{"formula": "orthorhombic Ca₃SiSe", "sg": "Imma", "case": "(001) plane strained biaxially by -2%", "xc": "DFT (PBEsol)", "remark": "without LO-TO splitting", "ω_max(Γ) [cm⁻¹]": 296}
{"formula": "Zn5S2Se2Te", "sg": "R3m", "xc": "PET-MAD-S 1.6 (machine-learned potential)", "remark": "without LO-TO splitting", "ω_max(Γ) [cm⁻¹]": 326}
{"formula": "CdHgTe2", "sg": "P-4m2", "xc": "SevenNet-0+D3(BJ) (machine-learned potential)", "remark": "without LO-TO splitting", "ω_max(Γ) [cm⁻¹]": 145}
{"formula": "tetragonal Al₂AsSb", "sg": "P4/mmm", "case": "pressure: 2 GPa", "xc": "DFT-LDA", "remark": "without LO-TO splitting", "ω_max(Γ) [cm⁻¹]": 288}
{"formula": "cubic WO₃", "xc": "r2SCAN meta-GGA", "remark": "without LO-TO splitting", "ω_max(Γ) [cm⁻¹]": 588}
{"formula": "hexagonal Ga₂SeS", "sg": "P6₃mc", "case": "(0001) plane strained biaxially by +0.75%", "xc": "PBE+D3(BJ)", "remark": "without LO-TO splitting", "ω_max(Γ) [cm⁻¹]": 330, "experimental value": "unstrained GaSe0.5S0.5 (alloy, layered hexagonal, P63/mmc): highest zone-centre phonon = 340 cm⁻¹ (Raman spectroscopy)"}
{"formula": "rhombohedral ScTaC₂", "sg": "R-3m", "xc": "SevenNet-0 (machine-learned potential)", "remark": "without LO-TO splitting", "ω_max(Γ) [cm⁻¹]": 715}
{"formula": "hexagonal BSbO₄", "sg": "P6₄22", "xc": "PBEsol+D3", "remark": "without LO-TO splitting", "ω_max(Γ) [cm⁻¹]": 1042}
{"formula": "rhombohedral Sn₇S₂Se₅", "sg": "R-3m", "xc": "MACE-MPA-0 (machine-learned potential)", "remark": "without LO-TO splitting", "ω_max(Γ) [cm⁻¹]": 205}
{"formula": "W2TiVO8", "sg": "Cmm2", "xc": "PET-OMAD-S (machine-learned potential)", "remark": "without LO-TO splitting", "ω_max(Γ) [cm⁻¹]": 773}
{"formula": "HfSSe", "sg": "P3m1", "case": "+1.5% biaxial strain in the (0001) plane", "xc": "PBE+D3(BJ)", "remark": "without LO-TO splitting", "ω_max(Γ) [cm⁻¹]": 295}
{"formula": "Ga2AlAs2Sb", "sg": "P3m1", "xc": "r2SCAN meta-GGA", "remark": "without LO-TO splitting", "ω_max(Γ) [cm⁻¹]": 335}
{"formula": "Al6P5As", "sg": "Pm", "xc": "PET-OMAD-S (machine-learned potential)", "remark": "without LO-TO splitting", "ω_max(Γ) [cm⁻¹]": 432}
{"formula": "cubic GeCO₄", "sg": "F-43m", "xc": "DFT (PBEsol)", "remark": "without LO-TO splitting", "ω_max(Γ) [cm⁻¹]": 1244}
{"formula": "trigonal Mg₂PBr", "sg": "P3m1", "case": "(0001) plane strained biaxially by -3.6%", "xc": "DFT (PBE)", "remark": "without LO-TO splitting", "ω_max(Γ) [cm⁻¹]": 345}
{"formula": "rhombohedral Ni₃Pb₂", "sg": "R-3m", "xc": "PET-OMat-S (machine-learned potential)", "remark": "without LO-TO splitting", "ω_max(Γ) [cm⁻¹]": 208}
{"formula": "tetragonal ZrO₂", "case": "(001) plane strained biaxially by -3%", "xc": "DFT (PBE)", "remark": "without LO-TO splitting", "ω_max(Γ) [cm⁻¹]": 683, "experimental value": "unstrained ZrO2 (tetragonal, P42/nmc): highest zone-centre phonon = 648 cm⁻¹ (powder, Raman spectroscopy)"}
{"formula": "orthorhombic PNbO₄", "sg": "Cmcm", "xc": "r²SCAN+D3(BJ)-ATM", "remark": "without LO-TO splitting", "ω_max(Γ) [cm⁻¹]": 1069}
{"formula": "zinc-blende GaSb", "sg": "F-43m", "case": "+1.5% biaxial strain in the (110) plane, other dimensions held", "xc": "PET-OMat-S+D3(BJ) (machine-learned potential)", "remark": "without LO-TO splitting", "ω_max(Γ) [cm⁻¹]": 215, "experimental value": "GaSb (F-43m): highest zone-centre phonon = 226 cm⁻¹ (by Raman scattering, on a bulk sample)"}
{"formula": "Y3TlZnP4", "sg": "P-43m", "xc": "PET-OMAD-S (machine-learned potential)", "remark": "without LO-TO splitting", "ω_max(Γ) [cm⁻¹]": 299}
{"formula": "γ-ZrH", "sg": "P4₂/mmc", "case": "pressure: 3 GPa", "xc": "DFT (PBE)", "remark": "without LO-TO splitting", "ω_max(Γ) [cm⁻¹]": 1344}
{"formula": "monoclinic RbNaH₂O₂", "sg": "Pm", "xc": "SevenNet-0 (machine-learned potential)", "remark": "without LO-TO splitting", "ω_max(Γ) [cm⁻¹]": 3775}
{"formula": "B11 ZrAg", "sg": "P4/nmm", "xc": "DFT (PBE)", "remark": "without LO-TO splitting", "ω_max(Γ) [cm⁻¹]": 204}
{"formula": "CdRuP2", "sg": "R3m", "xc": "SevenNet-0 (machine-learned potential)", "remark": "doubtful: it relaxed to a cell whose proportions differ from the given one's by over 8%; without LO-TO splitting", "ω_max(Γ) [cm⁻¹]": 403}
{"formula": "tetragonal SnNbGe₂", "sg": "P-4m2", "xc": "MACE-MPA-0 (machine-learned potential)", "remark": "without LO-TO splitting", "ω_max(Γ) [cm⁻¹]": 203}
{"formula": "cubic HfTa₃C₄", "sg": "Pm-3m", "case": "pressure: 5 GPa", "xc": "r2SCAN meta-GGA", "remark": "without LO-TO splitting", "ω_max(Γ) [cm⁻¹]": 670}
{"formula": "rhombohedral GeBi₂Te₄", "sg": "R-3m", "case": "(0001) plane strained biaxially by -3%", "xc": "rVV10", "remark": "without LO-TO splitting", "ω_max(Γ) [cm⁻¹]": 149, "experimental value": "unstrained GeBi2Te4 (R-3m): highest zone-centre phonon = 152 cm⁻¹ (single crystal, 300 K, Raman scattering)"}
{"formula": "zinc blende ZnS", "case": "(111) plane strained biaxially by +2%", "xc": "PET-OMAD-S+D3(BJ) (machine-learned potential)", "remark": "without LO-TO splitting", "ω_max(Γ) [cm⁻¹]": 284, "experimental value": "unstrained ZnS (F-43m): highest zone-centre phonon = 278 cm⁻¹ (at 16 K, by Raman scattering)"}
{"formula": "InSe", "case": "nanosheet", "xc": "DFT-LDA", "remark": "without LO-TO splitting", "ω_max(Γ) [cm⁻¹]": 235}
{"formula": "TaNbN2", "sg": "P-6m2", "xc": "DFT (PBEsol)", "remark": "without LO-TO splitting", "ω_max(Γ) [cm⁻¹]": 618}
{"formula": "MoSn3S8", "sg": "R-3m", "xc": "PET-OMat-S (machine-learned potential)", "remark": "without LO-TO splitting", "ω_max(Γ) [cm⁻¹]": 299}
{"formula": "InSbSTe₂", "case": "nanosheet", "xc": "DFT (PBE)", "remark": "without LO-TO splitting", "ω_max(Γ) [cm⁻¹]": 222}